When YBiCr2O6 (space group R3) is calculated with PET-OMat-S (machine-learned potential) (remark: without LO-TO splitting), the highest zone-center phonon frequency is 612 cm⁻¹.
When InAs (space group P63mc) (cell parameters taken from InSb) is calculated with GGA-PBEsol (remark: without LO-TO splitting), the highest zone-center phonon frequency is 159 cm⁻¹. As measured, unstrained InAs (F-43m) has a highest zone-centre phonon of 215 cm⁻¹ (polycrystal, far-infrared reflectivity).
We ran WC on C15 ScAl2 (space group Fd-3m) (+4.5% biaxial strain in the (001) plane, other dimensions held) (remark: without LO-TO splitting) and found that its highest zone-center phonon frequency is 420 cm⁻¹.
When GaIn2B3Sb6 (space group P3m1) is calculated with PET-MAD-S 1.6 (machine-learned potential) (remark: without LO-TO splitting), the highest zone-center phonon frequency is 560 cm⁻¹.